DFT results

At the PBE0 level, Pb₂CdS₂Se (P3̄m1) shows a theoretical band gap of 1.78 eV.
According to DFT (PBEsol), TiTa₂NbGe₄ (I4̄m2) has a formation energy of -0.16 eV per atom.
At the r2SCAN+SOC level, LaAuGe (P63mc) (-0.8% uniaxial strain along [0001]) (remark: doubtful) shows a density of states within about 0.2 eV of the Fermi level of 0.168 states/eV per atom.
According to AM05, zinc-blende SiC has a volume of 10.3 Å³ per atom. Measurements on it find a volume of 10.35 Å³/atom (diffraction).
According to PET-OMAD-S (machine-learned potential), YCo₂Si₂ (I4/mmm) has a shear modulus (Hill average) of 99.35 GPa, a Young's modulus (Hill average) of 243.7 GPa, an elastic constant C11 of 260.3 GPa, an elastic constant C12 of 100.5 GPa, an elastic constant C13 of 94.23 GPa and an elastic constant C33 of 240.4 GPa.
According to PET-OMAD-S (machine-learned potential), YNiSb (F-43m) (+3.6% biaxial strain in the (001) plane) has an energy relative to the unstrained cell of 33.24 meV/atom and a mean in-plane stress, positive in tension of 6.705 GPa.
At the DFT (r2SCAN) level, B1 SrS (uniaxially strained by +1.2% along [111]) shows an energy relative to the unstrained cell of 0.690 meV/atom and a uniaxial stress, positive in tension of 0.859 GPa.
At the DFT-LDA level, Li₂RhAl (F4̄3m) (cell parameters taken from Li₂AgAl) shows a lowest optical phonon at the zone centre (negative if imaginary) of 173.2 cm⁻¹.